DFT results

tetragonal Al2AsP (P-4m2, no. 115); HSE06@PBE; theoretical maximum gap around the Fermi energy: 1.903 eV; theoretical energy gap between occupied and unoccupied states: 1.903 eV
STe2Y2, two-dimensional crystal; rSCAN; conduction band minimum below the vacuum level: 5.08 eV
orthorhombic MgSiN2 (Pna21), (100) surface, 7.9 Å film; GGA-PBEsol; theoretical minimum direct band gap: 2.288 eV [observed: MgSiN2 (Pna21): smallest direct gap 6.35 eV (film, optical transmittance)]
rock-salt lanthanum arsenide (Fm-3m, no. 225), neutral oxygen in an interstitial position (O(i)), La-rich environment, 32 atoms per supercell; r²SCAN; formation enthalpy: -2.30 eV